Computed values

ordered Cd0.625Zn0.375Te (Cm, monoclinic) was studied in PBE+D3, where its directionally averaged hole effective mass (harmonic mean) equals 0.190 m_e.
wurtzite LiI ((0001)-plane biaxial strain: -1.2%) was studied in PBE, where its computed band gap equals 4.40 eV. Measurements on LiI (P63mc) find an optical gap of 6.12 eV (film, exciton spectrum).